First-principles data

Crystal; Symmetry; Theory; Result; experimental value
zinc-blende CdTe; F-43m; r2SCAN-L; cell length a 6.574 Å; a = 6.482 Å (zincblende, 298 K)
full-Heusler SnHfNi2; -; r2SCAN; cell length a 6.221 Å; a = 6.237 Å (AlCu2Mn type, powder)
beta-AgI; P63mc; rVV10; "cell length a 4.668 Å; c-axis length 7.671 Å"; a = 4.58, c = 7.494 Å (wurtzite, 298 K)
corundum-type V2O3; R-3c; rVV10; "cell length a 4.932 Å; c-axis length 14.311 Å"; a = 4.99, c = 13.98 Å (karelianite)
bixbyite In2O3; -; revTPSS; cell length a 10.202 Å; a = 10.117 Å (cubic bixbyite)
Rb2CO3; P2_1/c; r2SCAN; "cell length a 5.865 Å; b-axis lattice constant 10.017 Å; c-axis length 7.435 Å; lattice angle β 98.26 degrees"; -
K2SO4; Pnma; revTPSS; "cell length a 7.556 Å; b-axis lattice constant 5.818 Å; c-axis length 10.190 Å"; a = 7.429, b = 5.73, c = 10.01 Å (100 K, diffraction, on the paper's own axes)
YNaTe4O10; P4_2/nbc; MS2; "cell length a 9.000 Å; c-axis length 13.322 Å"; a = 8.934, c = 13.485 Å (298 K, diffraction)
Ni3P; I-4; RPBE; "cell length a 9.026 Å; c-axis length 4.420 Å"; a = 8.954, c = 4.386 Å (tI32)
Au3Tm; Pmmn; r2SCAN; "cell length a 4.966 Å; b-axis lattice constant 6.070 Å; c-axis length 5.083 Å"; a = 5.068, b = 6.03, c = 4.93 Å (diffraction, on the paper's own axes)
FeSO4; Pnma; optB86b-vdW; "cell length a 8.745 Å; b-axis lattice constant 6.739 Å; c-axis length 4.802 Å"; a = 8.704, b = 6.801, c = 4.787 Å (293 K, diffraction, on the paper's own axes)
TiRu2Si; Fm-3m; revTPSS; cell length a 5.944 Å; a = 5.96 Å (L2_1, powder, XRD Rietveld refinement)
zinc-blende HgSe; -; revTPSS; cell length a 6.196 Å; a = 6.084 Å (cubic)
Mg2GeSe4; Pnma; PBE; "cell length a 13.637 Å; b-axis lattice constant 7.940 Å; c-axis length 6.389 Å"; -
Th3Si2; P4/mbm; HSEsol; "cell length a 7.813 Å; c-axis length 4.111 Å"; a = 7.835, c = 4.154 Å (diffraction)
Sn3Lu5; P6_3/mcm; MS2; "cell length a 8.644 Å; c-axis length 6.228 Å"; -
CdBiO2Cl; P2_1/m; PBEsol; "cell length a 6.065 Å; b-axis lattice constant 4.169 Å; c-axis length 7.530 Å; lattice angle β 99.57 degrees"; a = 7.588, b = 4.14, c = 6.059 Å (293 K, powder X-ray diffraction, on the paper's own axes)
Sn2K2S5; C2/c; PBE+D3; "cell length a 11.040 Å; b-axis lattice constant 7.710 Å; c-axis length 11.598 Å; lattice angle β 107.85 degrees"; -
alpha-Li2IrO3; C2/m; revPBE+D3; "cell length a 4.938 Å; b-axis lattice constant 8.934 Å; c-axis length 5.057 Å; lattice angle β 108.78 degrees"; a = 5.175, b = 8.936, c = 5.119 Å (single crystal, 295 K, single-crystal X-ray diffraction, on the paper's own axes)
cubic ThO2; -; HSE06+D3; cell length a 5.543 Å; a = 5.597 Å (cubic)
NaInTe2O6; Pbca; LAK; "cell length a 8.486 Å; b-axis lattice constant 13.801 Å; c-axis length 10.655 Å"; a = 8.265, b = 13.568, c = 10.673 Å (298 K, diffraction, on the paper's own axes)
BeTe; F-43m; AM05; cell length a 5.623 Å; a = 5.59 Å (zincblende)
chalcopyrite MnGeAs2; -; SCAN; "cell length a 5.797 Å; c-axis length 11.069 Å"; -
chalcopyrite GaCuSe2; I-42d; r2SCAN+rVV10; "cell length a 5.583 Å; c-axis length 11.045 Å"; a = 5.6 Å (chalcopyrite, X-ray diffraction)